First-principles data

Al₇P₄Sb₃ [R3m, #160] by M11-L => computed energy band gap 1.10 eV
manganese vanadium cobalt silicide MnVCo₆Si₄ [C2/m, #12], on the lattice of MnVCo6Ga4 by optB86b-vdW => computed energy band gap 0.00 eV
In₃NAs₂ [P3m1, #156], -3% uniaxial strain along [0001] by HSE => computed energy band gap 0.00 eV
Ga₂Al₃P₂Sb₃ [R3m, #160], at 1.5 GPa by DD-RSH-CAM => computed energy band gap 0.96 eV
NaCdPO₄ [I4̄, #82], -1.5% biaxial strain in the (100) plane by LDA => computed energy band gap 3.18 eV
In3AlP4 [P3m1] by HISS+SOC => computed energy band gap 2.36 eV; vs expt.: In3AlP4 (alloy, P63mc): band gap 2.05 eV (nanostructure, 300 K, cathodoluminescence)
HfNi₅ intermetallic [Cmmm, #65] by HSEsol => computed energy band gap 0.00 eV
SrMoO4 [R-3m] by PBEsol+U => computed energy band gap 1.10 eV
beryllium cadmium zinc sulfide BeCd₂ZnS₄ [R3m, #160], +2.4% uniaxial strain along [11-20] by DD-RSH-CAM => computed energy band gap 3.10 eV
Mo₃Ru intermetallic [Immm, #71] by MS0 => computed energy band gap 0.00 eV; vs expt.: Mo3Ru (phase not stated): band gap 0 eV (a metal, no gap)
Sc3GaN4 [Pmmn] by r2SCANh => computed energy band gap 1.46 eV
NbCo₄Al intermetallic [F4̄3m, #216], +0.75% uniaxial strain along [001] by HSE => computed energy band gap 0.00 eV